compound; space group; system; method; remark; result; measured
ScTiCu4In2; P4/mmm; -; GGA-PBEsol; -; volume 15.8 Å³ per atom; -
TaMnFeSn; F-43m; (110) surface, 12.9 Å film; r²SCAN; -; largest spin moment on one atom 3.775 μB; -
(100)-oriented Pt7Ti surface; I4/mmm; 7.8-Å-thick slab; LDA; -; density of states within about 0.2 eV of the Fermi level 0.985 states/eV per atom; -
ReTaSi; P31m; Nb_Ta defect, site fraction 1/9; GGA-PBEsol; -; density of states within about 0.4 eV of the Fermi level 0.552 states/eV per atom; -
Co3Ir4Fe; C2/m; Ni_Ir defect, site fraction 1/16; r²SCAN; doubtful: the cells may be in different spin or electronic states, so their differences needn't come from the stated change; substitution energy -0.47 eV; -
AgPt2B; P2_1/m; Zn_Ag defect, site fraction 1/8; BLYP; -; density of states within about 0.4 eV of the Fermi level 0.264 states/eV per atom; -
InAgAu; P3m1; V_Au^× defect (site 4 of 4), 48-atom host supercell; r2SCAN+SOC; doubtful; density of states within about 0.4 eV of the Fermi level 0.284 states/eV per atom; -
Sn5Ag6; C2/m; V_Ag^× defect (12-fold site), 33-atom supercell, Ag-rich conditions; HSE; doubtful: it includes the strain energy of another functional's geometry; formation energy 0.65 eV; -
Al2GaP3; P3m1; -; GGA-PBEsol; -; "computed widest gap near the Fermi level 1.521 eV; computed gap between filled and empty levels 1.521 eV"; -
(100)-oriented CoVSrP2 surface; I-4m2; 7.6-Å-thick slab; PBEsol+DMFT; -; "largest lasting moment of a d shell in the paramagnet 1.537 μB; largest instantaneous moment of a d shell 2.278 μB"; -
(010)-oriented ZnNiRh4 surface; C2/m; 3.9-Å-thick slab; r2SCAN+rVV10; doubtful; density of states within about 0.2 eV of the Fermi level 1.254 states/eV per atom; -
In2GaAl3As6; P3m1; B substituting for In (site 2 of 2), 1 in 8; r²SCAN; -; "lattice constant a 4.076 Å; lattice constant c 19.94 Å; mean distance from the doped site to its 4 nearest neighbours 2.172 Å; change in volume per atom -2.913 %"; -
IrCa6Sr2; Fm-3m; -; PET-MAD-S 1.6 (machine-learned potential); -; bulk modulus 20 GPa; -
(11-20)-oriented AgNiF2 surface; R-3m; 8.7-Å-thick slab; GGA-PBEsol; -; surface energy 0.62 J/m²; -
BS2; P2_1/c; Te_S defect (site 2 of 4), Te doping level: 6.25%; HISS+SOC; -; "computed widest gap near the Fermi level 3.266 eV; computed gap between filled and empty levels 3.266 eV"; -
NiPdCaP2; -; (100) thin film, approximately 8 Å thick, with La on the outermost Ca sites; WC; -; density of states within about 0.2 eV of the Fermi level 0.381 states/eV per atom; -
Pt2Cu2RuTa; Imm2; -; LDA; -; density of states within about 0.4 eV of the Fermi level 0.813 states/eV per atom; -
(100)-oriented InScSr surface; P4/nmm; 7.4-Å-thick slab; HSE; doubtful: it includes the strain energy of another functional's geometry; surface energy 0.95 J/m²; -
Hf3ZrTiN5; R3m; neutral Zr vacancy, 40-atom cell, from the pure elements; r2SCAN+SOC; doubtful: it includes the strain energy of another functional's geometry; formation energy 1.99 eV; -
Cr2Ti2C3; C2/m; -; CHGNet 0.3.0 (machine-learned potential); -; volume 10.5 Å³ per atom; -
(101)-oriented InAg2Y3 surface; P4/mmm; 10.3-Å-thick slab; r²SCAN; -; surface energy 1.25 J/m²; -
NiCo4Fe3B4; Cmm2; Fe_Co^× defect (next to 4 B, 3 Co, 5 Fe and 3 Ni), supercell size: 36 atoms, reference: pure elements; PET-OMat-S (machine-learned potential); -; formation energy -0.09 eV; -
(010)-oriented Ti3S surface; Cmcm; 9.2-Å-thick slab; GGA-PBEsol; -; density of states within about 0.2 eV of the Fermi level 1.070 states/eV per atom; -
(001)-oriented Pd2Co5 surface; C2/m; 15.1-Å-thick slab; r²SCAN; -; "mean distance to the nearest neighbour 2.472 Å; distance between the film's outermost nuclei 14.02 Å; shortest distance between two atoms 2.418 Å"; -
NiTiGe; P31m; V_Ge^× defect (next to 6 Ni and 3 Ti), 27-atom host supercell; GGA-PBEsol; -; density of states within about 0.4 eV of the Fermi level 0.757 states/eV per atom; -
W3MoC4; Imm2; (100) surface, 7.2 Å film; MVS; doubtful; density of states within about 0.2 eV of the Fermi level 0.336 states/eV per atom; -
Cu5RuTi6; P4mm; Ti_Ru^× defect, supercell size: 48 atoms, reference: pure elements; LDA; doubtful: it includes the strain energy of another functional's geometry; formation energy 0.65 eV; -
Cs3NaMo2O8; P-3m1; neutral Cs vacancy (6-fold site), 28-atom cell; r²SCAN; -; "net spin moment of the cell 1 μB; largest spin moment on one atom 0.226 μB"; -
rock-salt InAs; -; Au_i^× defect, 32-atom host supercell; HSE; -; density of states within about 0.4 eV of the Fermi level 0.393 states/eV per atom; -
WO3; Cc; -; GGA-PBEsol; -; volume 13.9 Å³ per atom; WO3 (P21/c): volume = 13.24 Å³/atom (diffraction)
Al2Co3Ir2Ti; P-4m2; V_Co^× defect (14-fold site), 32-atom host supercell; r²SCAN; -; "mean outward shift of the defect site's first shell of neighbours -0.029 Å; largest shift of a host atom 0.150 Å"; -
(010)-oriented Al5CuPtSr surface; Imm2; 18.2-Å-thick slab; HSE; -; density of states within about 0.2 eV of the Fermi level 0.247 states/eV per atom; -